First-principles data

formula & space group & method & remark & result & expt. \\
\hline
BN & F-43m & GFN1-xTB (tight binding) & - & mean atomic volume 6 Å^3/atom & volume 5.91 Å³/atom (diffraction) \\
monoclinic Hf2 S2 Te4 Zr1 & C2/m, monoclinic & rMS-RPBEl & doubtful: it includes the strain energy of another functional's geometry & formation energy from the elements -1.1 eV/atom & - \\